Calculated properties

PET-OMat-S (machine-learned potential) predicts that Ba1 Cl1 Cs2 I3 (Immm) has a volume of 58 Å³/atom.

HSE06 gives M'-lutetium tantalate (under biaxial strain of +1.5% in the (010) plane, other dimensions fixed) a calculated minimum vertical band gap of 6.012 eV and an optical transition energy (median) of 10.43 eV.

LDA predicts that C44H34N2S6 (P-1) (remark: doubtful: the gap is so narrow that the bands may be crossed or inverted) has a calculated minimum vertical band gap of 0.132 eV.

M05-2X gives Cd3 Se5 Te1 Zn3 (P3m1) (biaxially strained by -0.8% in the (0001) plane) a calculated minimum vertical band gap of 3.765 eV.

SG4 predicts that Ga2 In5 N7 (R3m) has a GH of 56.82 GPa, a polycrystalline Young's modulus (Hill) of 150.7 GPa, an elastic stiffness constant C11 of 233.1 GPa, an elastic stiffness constant C12 of 101.2 GPa, an elastic stiffness constant C13 of 87.98 GPa and an elastic stiffness constant C33 of 282.0 GPa.

SevenNet-l3i5 (machine-learned potential) gives B2 Fe5 Ga1 (I4/mcm) an incompressibility of 144 GPa.

revTPSS gives K2NiF4-type calcium orthogermanate (I4/mmm) (biaxially strained by +0.75% in the (001) plane) a hole effective mass (harmonic mean over directions) of 1.252 m0, a strain energy per atom of 0.420 meV atom⁻¹ and a mean in-plane stress (negative in compression) of 1.836 GPa.

G0W0+BSE gives O4 Pb3 Zn1 (Amm2) an optical transition energy (median) of 4.014 eV.

HSE06 predicts that C2 Ga1 K1 O6 (R-3) (remark: doubtful) has a hole effective mass (harmonic mean over directions) of 4.140 m0.

PBEsol gives NaNdO2 (R-3m) a ρ of 5.615 g/cc, an average distance from each atom to its closest neighbor of 2.404 Å, a lattice parameter a of 3.514 Å, a unit cell dimension c of 16.52 Å and a ⟨d⟩ from the Na site to its 6 NNs of 2.564 Å.

r2SCAN gives FePd7 (Fm-3m) a total magnetic moment per atom of 0.7 Bohr magnetons per atom.

evGW@r2SCAN gives diaboleite (H4Pb2CuO4Cl2) a calculated bandgap energy of 4.1 eV.

Experiment gives C6H4BrNO2 (P-1) at ambient pressure a volume of 11.70 Å³/atom (100 K, diffraction). r2SCAN+D3(BJ)-ATM gives C6H4BrNO2 (P-1) (at 1.5 GPa) a volume of 10 Å³/atom.

r2SCAN predicts that O8 Si1 Y4 (C2/m) (P = 3 GPa) (remark: doubtful: two programs disagree under PBEsol) has a hole effective mass (harmonic mean over directions) of 4.057 m0.

r2SCAN gives rhombohedral Ba2BiSbO6 (under biaxial strain of +1% in the (0001) plane, other dimensions fixed) an energy at which optical absorption first reaches 10 per micrometre of 3.221 eV, an optical reflectance for 589 nm light of 16.27 %, a real refractive index (589 nm) of 2.352, a k at 589 nm of 0.000, a real refractive index (193 nm) of 2.132 and a k at 193 nm of 0.881.

Measurements on C4H12Br6O4Ta2 (P-1) find a volume of 14.38 Å³/atom (100 K, diffraction). r2SCAN+D3(BJ) predicts that C4H12Br6O4Ta2 (P-1) has a volume of 15 Å³/atom.

PBEsol predicts that Pb3STe2 (Immm) (remark: doubtful) has an electron effective mass of 0.13 m0.

r2SCAN predicts that Ga5 In1 P2 Sb4 (P3m1) (P = 3 GPa) has a calculated bandgap energy of 0.0 eV.

r2SCAN predicts that Li1 Mo1 O1 P1 (Pmma) (under biaxial strain of +2.4% in the (100) plane, other dimensions fixed) has a near-Fermi-level density of states (DOS, window half-width ≈ 0.2 eV) of 0.602 states/eV per atom, a strain energy per atom of 8.555 meV atom⁻¹ and a mean in-plane stress (negative in compression) of 3.937 GPa.

MACE-MPA-0 (machine-learned potential) predicts that CuAgNi2Al2 (Amm2) (remark: doubtful: it relaxed to a cell whose proportions differ from the given one's by over 8%) has a lowest optical phonon frequency at Γ (imaginary shown as negative) of 54.42 1/cm.

PBEsol+D3(BJ) predicts that oxygen (O) (C2/m) (P = 6 GPa) has an electron effective mass of 1.16 m0.

TPSS gives Au1 Ba1 P1 (P-6m2) a near-Fermi-level density of states (DOS, window half-width ≈ 0.2 eV) of 0.134 states/eV per atom.

PBEsol predicts that Mg4GaSn5 (P4/mmm) has a volume of 23 Å³/atom.

HSE06 predicts that B19 NbPt has a near-Fermi-level density of states (DOS, window half-width ≈ 0.2 eV) of 0.568 states/eV per atom and a mean Fermi velocity ⟨vF⟩ of 6.162 10⁵ m/s.

PBEsol predicts that Cu1 Mn2 Rh5 (I4/mmm) (remark: not the ground state) has a volume of 13 Å³/atom.

SevenNet-l3i5 (machine-learned potential) predicts that Co3 Pt5 Ti1 (Imm2) has a GH of 72.23 GPa, a polycrystalline Young's modulus (Hill) of 194.5 GPa, a Hill-averaged Poisson ratio of 0.346, a polycrystalline longitudinal elastic wave velocity vl of 4.428 km s⁻¹, a polycrystalline transverse sound velocity of 2.146 km s⁻¹ and an elastic Debye temperature θD of 297.1 K.

HSE06 predicts that InZnBi (Cm) has a volume of 26 Å³/atom.

LDA predicts that Cd1 S1 Se1 Sn1 (Pmm2) (P = 2 GPa) has a near-Fermi-level density of states (DOS, window half-width ≈ 0.2 eV) of 0.262 states/eV per atom.

r2SCAN predicts that Fe1 Ni3 Rh3 (I4mm) (fixed FeCo3Ni3 cell) has a total magnetic moment per atom of 0.9 Bohr magnetons per atom.

r2SCAN+rVV10 predicts that GeNS3 (R-3) (remark: doubtful) has a near-Fermi-level density of states (DOS, window half-width ≈ 0.2 eV) of 0.213 states/eV per atom.

PBEsol predicts that Ga1 Ge1 Y1 (P6_3/mmc) has a lowest optical phonon frequency at Γ (imaginary shown as negative) of -58.91 1/cm.

PBEsol predicts that FeAu (P4/mmm) (remark: doubtful) has a mean Fermi velocity ⟨vF⟩ of 3.269 10⁵ m/s.